Simulation summary

CrMg₃ in I4/mmm, #139 by r2SCAN+rVV10 (remark: doubtful: it includes the strain energy of another functional's geometry) => formation energy from the elements 0.18 eV atom⁻¹
BaPtGe₂ in R3̄m, #166 by vdW-DF3-opt1 => formation energy from the elements -0.73 eV atom⁻¹
Mn₂HfTeO₈ in Cmmm, #65, spins antiparallel between neighbouring (001) planes by PBEsol+SOC => net magnetic moment μ 0.00 μB/atom
MoRu₆Co in Cmm2, #35, +0.8% uniaxial deformation along [010] by DFT-r2SCAN => a-axis lattice constant 5.399 Å, b-axis lattice constant 8.574 Å, lattice parameter c 4.653 Å, density 11.74 g/cm^3, average nearest-neighbor distance 2.627 Å, shortest Ru–neighbor distance in the first coordination shell 2.618 Å
C₆H₄Br₂O₂S in Pc, #7 by DD-r2SCANH => theoretical band gap 5.58 eV
NbMo5 in P-3m1 by PET-OMAD-S (machine-learned potential) => cell volume per atom 15.6 Å3/atom
FrRb2SbTe4 in I-42m by DFT-PBEsol => formation energy from the elements -0.60 eV atom⁻¹
Bi2Si2O7 in C2/m, +0.5% biaxial strain in the (001) plane by DFT-r2SCAN => cell volume per atom 14.0 Å3/atom
Ag₂InSbSe₄ in I4̄m2, #119 by CHGNet 0.3.0 (machine-learned potential) => cell volume per atom 23.8 Å3/atom
V₂Ir₃Zn in P4/mmm, #123 by DFT-r2SCAN => formation energy from the elements -0.51 eV atom⁻¹
titanium in Pm3̄n, #223 by PBEsol+SOC => net magnetic moment μ 0.53 μB/atom
AgCo₂Sn₄ in R3̄m, #166 by PET-OMat-S (machine-learned potential) => formation energy from the elements -0.04 eV atom⁻¹
Zn₄Cd₆SeSTe₈ in P1, #1, (001) plane strained biaxially by +1%, remaining dimensions unchanged by DFT-r2SCAN => average nearest-neighbor distance 2.623 Å, shortest S–neighbor distance in the first coordination shell 2.364 Å, longest S–X distance (X = first-shell neighbor) 2.620 Å
Ba2Mo3O8 in C2/m by PET-OMat-S (machine-learned potential) => cell volume per atom 16.3 Å3/atom
CuAlSnSe₄ in Imma, #74 by WC => cell volume per atom 22.0 Å3/atom
Ni3GeTe2 in P63/mmc by DFT-HSE06 => DOS within ~0.4 eV of E_F 0.376 states/eV per atom
VRuNiPt in Pmmm, #47 by DFT-PBEsol => cell volume per atom 12.8 Å3/atom
Ti₂RuSi₂ in P4/mbm, #127, -1.6% uniaxial deformation along [100] by PET-OMAD-S (machine-learned potential) => cell volume per atom 14.2 Å3/atom
MgHg6S7 in R3m by DFT-HSE06 => formation energy from the elements -0.40 eV atom⁻¹
CsCdZn3As3 in Pmm2 by OFR2 => cell volume per atom 23.7 Å3/atom
Tl2Al2Se3Te in Pm by SevenNet-l3i5+D3(BJ) (machine-learned potential) => bulk modulus K 22 GPa
Ni2Co3Cu3Al2 in Pm by DFT-r2SCAN => density 7.637 g/cm^3, average nearest-neighbor distance 2.457 Å, a-axis lattice constant 4.584 Å, b-axis lattice constant 2.539 Å, lattice parameter c 10.26 Å, angle β between the conventional lattice vectors a and c 101.2 °
CdHgSe₂ in P4̄m2, #115 by r2SCAN50 => theoretical band gap 2.95 eV
Cs2ZnCl3F2 in Amm2, +1% uniaxial strain along [010] by DFT-r2SCAN => longest Zn–X distance (X = first-shell neighbor) 2.393 Å
Hf₄RuN₄ in I4/m, #87 by DFT-r2SCAN => cell volume per atom 12.3 Å3/atom
wolframite-type indium vanadate in P2/c, #13, (001) plane strained biaxially by +0.8% by PET-OMAD-S (machine-learned potential) => cell volume per atom 11.1 Å3/atom [observed: unstrained InVO4 (Cmcm): volume 13.53 Å³/atom (diffraction)]
Cu₂SnAs₂ in I4̄2d, #122 by DFT-PBEsol => reflectance R at λ = 589 nm 56.79 %, n(589 nm) 4.413, extinction coefficient at 589 nm 3.399, n(193 nm) 1.090, extinction coefficient at 193 nm 2.364
Zr₂SnSSe₅ in Cm, #8, (001) plane strained biaxially by +0.8% by BEEF-vdW => theoretical band gap 0.25 eV
chromium antimonate in Cmmm, #65 by SCAN => theoretical band gap 0.93 eV
Ti₂Co₂SiGe in Pm, #6, Pm-type order, 58% pairs of dissimilar atoms by DFT-HSE06 (remark: doubtful: it includes the strain energy of another functional's geometry) => total energy minus that of the Pmc21 configuration in which 25% of pairs are unlike -0.913 meV per atom
V₄PbSiN₂ in P2/m, #10 by PBEsol+DMFT => maximum long-time d-shell magnetic moment in the paramagnetic phase 0.352 μB, max. instantaneous d moment 1.862 μB, quasiparticle mass enhancement factor m*/m_b 1.364
C12H6N2O2S in P21/c, at 6 GPa by HSE06+D3 => theoretical minimum direct energy gap 2.922 eV, hole conductivity effective mass (directional harmonic mean) 1.742 mₑ